{"formula": "orthorhombic perovskite TiBaO3", "case": "+3.6% biaxial strain parallel to (001), zero out-of-plane strain", "experiment": "unstrained TiBaO3 (tetragonal, P4mm): smallest direct gap = 3.05 eV (single crystal, 298 K, from k^2 extrapolation, optical absorption edge)", "xc": "HSEsol", "computed smallest direct gap [eV]": 3.991}
{"formula": "Mg2Na4SeS3", "sg": "Fmm2, No. 42", "case": "+3% uniaxial deformation along [010]", "xc": "PBE0@PBE", "computed smallest direct gap [eV]": 4.226}
{"formula": "SnGeSi6", "sg": "P-42m, No. 111", "case": "+2.25% strain along the [110] axis, no transverse cell relaxation", "xc": "PBEsol", "remark": "doubtful: the gap is so narrow that the bands may be crossed or inverted", "computed smallest direct gap [eV]": 0.037}
{"formula": "3R-MoSSe", "sg": "R3m, No. 160", "case": "-3% biaxial strain parallel to (0001), zero out-of-plane strain", "xc": "HSE06@PBE", "computed smallest direct gap [eV]": 2.445}
{"formula": "Y3GaN4", "sg": "P3m1, No. 156", "xc": "r²SCAN", "computed smallest direct gap [eV]": 1.539}
{"formula": "GeSi3", "sg": "P3m1, No. 156", "xc": "HSE06", "computed smallest direct gap [eV]": 1.395}
{"formula": "SiC", "sg": "P3m1, No. 156", "experiment": "SiC (3C, F-43m): smallest direct gap = 6.0 eV (298 K)", "xc": "HSE06", "computed smallest direct gap [eV]": 3.926}
{"formula": "ilmenite-type NbNaO3", "experiment": "NbNaO3 (Pbcm): smallest direct gap = 4.45 eV (295 K, spectroscopic ellipsometry)", "xc": "GW (G0W0 from PBE)", "computed smallest direct gap [eV]": 6.064}
{"formula": "In6TeSSe4", "case": "freestanding sheet, uniaxially strained in-plane by +3.2%, normal to a shortest lattice vector", "xc": "HSE06@PBE", "computed smallest direct gap [eV]": 1.923}
{"formula": "GeSi2O6", "sg": "C222, No. 21", "case": "external pressure of 3 GPa", "xc": "HSE06", "computed smallest direct gap [eV]": 6.697}
{"formula": "cubic TiO2", "sg": "Fm-3m, No. 225", "experiment": "TiO2 (anatase, I41/amd): smallest direct gap = 3.5 eV", "xc": "revPBE", "computed smallest direct gap [eV]": 1.932}
{"formula": "α-Si3N4", "case": "external pressure of 6 GPa", "experiment": "Si3N4 (P31c) at ambient pressure: optical gap = 5.6 eV (powder, diffuse reflectance edge)", "xc": "HSEsol", "computed smallest direct gap [eV]": 6.070}
{"formula": "MgCaAsI", "sg": "Pmm2, No. 25", "case": "+3% biaxial strain parallel to (001), zero out-of-plane strain", "xc": "HSE06@PBE", "computed smallest direct gap [eV]": 1.985}
{"formula": "Cd3SeTe2", "sg": "P3m1, No. 156", "xc": "HSE06", "computed smallest direct gap [eV]": 1.207}
{"formula": "rutile FeF2", "sg": "P4_2/mnm, No. 136", "case": "+1% (001) biaxial strain", "xc": "PBE+D2", "computed smallest direct gap [eV]": 0.437}
{"formula": "Cd3HgS3Se", "sg": "Pm", "case": "+1.5% uniaxial strain along [001]", "xc": "B3PW91", "computed smallest direct gap [eV]": 1.563}
{"formula": "PtHfS4", "sg": "P2/m, No. 10", "case": "+1.6% biaxial strain parallel to (001), zero out-of-plane strain", "xc": "PBE0+D3(BJ)", "computed smallest direct gap [eV]": 2.581}
{"formula": "ZrAg2SrS4", "sg": "Cmm2, No. 35", "xc": "HSE06", "computed smallest direct gap [eV]": 1.972}
{"formula": "AlSc4N5", "sg": "Immm, No. 71", "xc": "PBE", "computed smallest direct gap [eV]": 0.790}
{"formula": "ferroelectric LiNbO3", "sg": "R3c", "case": "started as Cc", "experiment": "smallest direct gap = 4.3 eV (single crystal, 298 K, direct transition)", "xc": "HSE06@PBE", "computed smallest direct gap [eV]": 5.511}
{"formula": "AlInCdO4", "sg": "R3m, No. 160", "case": "+2% uniaxial deformation along [0001]", "xc": "PBE+D3", "computed smallest direct gap [eV]": 0.909}
{"formula": "AlH3", "sg": "R-3c", "case": "at 1.5 GPa", "experiment": "AlH3 (R-3c) at ambient pressure: optical gap = 3.72 eV (powder, UV-vis diffuse reflectance absorption edge)", "xc": "GW (G0W0 from PBE)", "computed smallest direct gap [eV]": 4.685}
{"formula": "Al2In2PSbAs2", "sg": "C2, No. 5", "xc": "rSCAN", "computed smallest direct gap [eV]": 0.958}
{"formula": "HfZrO4", "sg": "Pc", "case": "+1.5% biaxial strain in the (100) plane", "xc": "PBE", "computed smallest direct gap [eV]": 3.879}